Calculated properties

compound; symmetry; case; measured; method; remark; result
SrPtSb; P-6m2; -; -; LDA+SOC; -; "density of states within about 0.2 eV of the Fermi level 0.518 states/eV per atom; mean Fermi velocity 5.715 10⁵ m/s"
VIr; I4_1/amd; at the lattice parameters of TaIr; -; DFT (LDA); -; computed band gap 0.0 eV
Ba4Ge3O10; I4/mmm; -; -; LC-ωPBE; -; computed smallest direct gap 7.723 eV
LaTiCu2Ga; I-4m2; on the lattice of LaTiIr2Ga; -; hybrid DFT (HSE06); -; density of states within about 0.2 eV of the Fermi level 0.591 states/eV per atom
Cs3AuI2; I4/mmm; -; -; rev-vdW-DF2; -; hole mass (harmonic mean over directions) 1.255 m_e
Sc2PbSb; R-3m; -; -; hybrid DFT (HSE06); -; "density of states within about 0.2 eV of the Fermi level 0.357 states/eV per atom; mean Fermi velocity 6.334 10⁵ m/s; shear modulus (Hill average) 24.76 GPa; Young's modulus (Hill average) 65.89 GPa; elastic constant C11 91.00 GPa; elastic constant C12 43.91 GPa"
ScInAl2N4; P-4m2; -; -; DFT (r2SCAN); -; lowest optical phonon at the zone centre (negative if imaginary) 120.4 cm⁻¹
ZrAl3-type Pd3In; I4/mmm; +1% axial strain in the [001] direction; -; DFT (PBEsol); -; lowest optical phonon at the zone centre (negative if imaginary) 102.5 cm⁻¹
Na2CuRhCl6; R3; -; -; DFT (PBEsol); -; elastic Debye temperature 185.7 K
Cs2Li2SSe; P4mm; -; -; DFT (r2SCAN); -; computed band gap 2.9 eV
TiSe2; Fd-3m; -; TiSe2 (hexagonal layered, charge density wave state, P-3m1): Debye temperature 244 K (ceramic, calorimetric, low-temperature heat capacity fit); DFT (r2SCAN); -; "longitudinal speed of sound in a polycrystal 4.056 km/s; transverse speed of sound in a polycrystal 2.325 km/s; elastic Debye temperature 272.1 K"
Hf2ZrTiS8; Pm; -; -; rVV10; doubtful; electron effective mass 0.63 electron masses